Computed values

1. LaYTi2O6 in Pm, in the LaYSc2O6 lattice: SCAN density of states within about 0.2 eV of the Fermi level 0.151 states/eV per atom, spin polarisation near the Fermi level 99.99 %, largest spin moment on one atom 0.892 μB
2. MgSiN2 in R-3m: PBE+D3(BJ) computed smallest direct gap 5.118 eV; vs measured: MgSiN2 (Pna21): smallest direct gap = 6.35 eV (film, optical transmittance)
3. LiBeSb in P63/mmc: PET-MAD-S 1.6 (machine-learned potential) formation energy -0.26 eV per atom
4. Zn5S4Se in R3m: DFT-PBEsol lattice constant a 3.825 Å, lattice constant c 46.99 Å, density 4.467 g/cm³, mean distance to the nearest neighbour 2.331 Å, shortest distance from Se to its first shell of neighbours 2.395 Å, longest distance from Se to its first shell of neighbours 2.436 Å
5. trigonal Se, +1.6% strain along [11-20], no Poisson relaxation: r2SCAN+D3(BJ) computed smallest direct gap 0.703 eV; vs measured: unstrained Se (P3221): smallest direct gap = 1.95 eV (at an unstated temperature)
6. ordered Si2.5Ge0.5N4 in Pm, (001)-plane biaxial strain: +3%: TPSS computed band gap 3.70 eV
7. ordered PdGe0.25Si0.75 in Pm: DFT-PBEsol formation energy -0.58 eV per atom
8. GeAs2S2Te2 in R3m: vdW-DF-cx hole mass (harmonic mean over directions) 0.512 m_e
9. PbZrO3 in P4mm, in the PbTiO3 lattice: DFT-PBEsol electron effective mass 0.29 electron masses
10. HfRuN2 in P-6m2: DFT-PBE formation energy -0.19 eV per atom
11. HfZrSe2Te2, freestanding sheet, biaxial strain ε_∥ = +3%: DFT-PBE work function 4.81 eV
12. SrAl2ZrO6 in R32: HSE06@PBE computed band gap 5.56 eV